Calculations on TiSi (titanium silicide) (space group #65) (-0.8% [001] uniaxial strain) with PET-MAD-S 1.6 (machine-learned potential) yield a cell volume per atom of 14.5 Å³ per atom.
Calculations on TiMoCo6 intermetallic (space group #187) (biaxial ε_∥ = -1.2%, (0001) plane) with r2SCAN yield a cell volume per atom of 10.9 Å³ per atom.
Calculations on ordered Sn0.5625Si0.4375 (space group #6) with PET-MAD-S 1.6 (machine-learned potential) yield a minimum optical phonon frequency ω_min at the Γ point (imaginary modes negative) of 32.99 1/cm.
With PBEsol, we obtain for InGaAlAs3 (indium gallium aluminum arsenide) (space group #156) (shear strain of +3.6% between the [0001] and [11-20] directions) a strain energy of 3.064 meV per atom and a shear stress σ_s of 1.111 GPa.
With PBE0, we obtain for rock-salt SrSe (space group #225) (biaxial ε_∥ = +2%, (001) plane) a calculated direct band gap of 4.380 eV. Experiment gives unstrained SrSe (Fm-3m) a smallest direct gap of 4.47 eV (single crystal, optical spectra).
With PBE, we obtain for In5As2Sb3 (space group R3m) a formation enthalpy of -0.15 eV/atom.
With PET-OMat-S (machine-learned potential), we obtain for LaScH6 (lanthanum scandium hydride) (space group #166) a cell volume per atom of 8.9 Å³ per atom.
Calculations on fluorite HfO2 with PBEsol yield a total-energy difference E − E_P21/c of 69.45 meV per atom.
Calculations on CsCu2I3 (space group Cmcm) with PBE yield a cell volume per atom of 37.5 Å³ per atom. In experiments on it, the volume is 35.30 Å³/atom (diffraction).
Calculations on La2Y3LuO9 (lanthanum yttrium lutetium oxide) (space group #8) (biaxial ε_∥ = -3%, (100) plane) with PBE yield a cell volume per atom of 14.4 Å³ per atom.
Calculations on Cs2SnBr3I3 (space group R3m) (-2% biaxial strain in the (11-20) plane) with PBEsol yield a cell volume per atom of 38.7 Å³ per atom.
With GFN1-xTB (tight binding), we obtain for Ge-IV a cell volume per atom of 22.6 Å³ per atom. In experiments on Ge (Fd-3m), the volume is 22.64 Å³/atom (298 K, diffraction).
Calculations on Si5C3 (space group Cm) (-2.4% biaxial strain in the (001) plane) with PET-OMat-S (machine-learned potential) yield a strain energy of 13.47 meV per atom and an average in-plane normal stress (+ tensile, − compressive) of -6.999 GPa.
Calculations on a 2D sheet of ordered TiSTe0.75Se0.25 with HSE06 (remark: doubtful) yield an electron affinity of 4.55 eV.
With PET-OMat-S (machine-learned potential), we obtain for Pd4GeSi3 (space group Cmc21) (remark: without LO-TO splitting) a highest-frequency Γ mode without LO–TO splitting of 358 1/cm.
Calculations on MoSTe (space group #160) with LDA yield a cell volume per atom of 20.4 Å³ per atom.
Calculations on beta′-CuZn with PBE yield a cell volume per atom of 13.0 Å³ per atom. In the lab, it shows a volume of 12.77 Å³/atom (diffraction).
Calculations on Cd2SnMgS4 (cadmium tin magnesium sulfide) (space group #25) with PBE0@PBE yield a calculated band gap of 2.56 eV.
Calculations on YTaSe4 (yttrium tantalum selenide) (space group #115) with PBEsol yield a mass per unit volume of 6.859 g/cm³, an average distance from each atom to its closest neighbor of 2.681 Å, a cell length a of 4.549 Å, a unit cell dimension c of 6.853 Å and a mean first-shell distance at the Se site of 2.977 Å.
Calculations on InBP2 (space group #115) (biaxial ε_∥ = +3%, (001) plane) with PBE yield a minimum optical phonon frequency ω_min at the Γ point (imaginary modes negative) of 121.1 1/cm.
Calculations on SrZrSb2 (strontium zirconium antimonide) (space group #166) with PBEsol yield a mass per unit volume of 6.049 g/cm³, an average distance from each atom to its closest neighbor of 3.004 Å, a cell length a of 4.212 Å, a unit cell dimension c of 22.63 Å and an average of the 6 shortest interatomic distances from the Sb site of 3.085 Å.
Calculations on AlBNSb (space group #156) with rev-vdW-DF2 yield a mass per unit volume of 4.508 g/cm³, an average distance from each atom to its closest neighbor of 2.190 Å, a cell length a of 2.776 Å, a unit cell dimension c of 9.578 Å and an average of the 9 shortest interatomic distances from the Sb site of 2.894 Å.
With Stillinger-Weber (force field), we obtain for ordered Cd0.5Hg0.5Se0.5Te0.5 (space group #160) (at 3 GPa) (remark: without LO-TO splitting) a highest-frequency Γ mode without LO–TO splitting of 253 1/cm.
With PBE, we obtain for ordered Ge2.5Si0.5N4 (space group #82) (biaxial ε_∥ = +1.5%, (001) plane) (remark: doubtful) a strain energy of 4.284 meV per atom.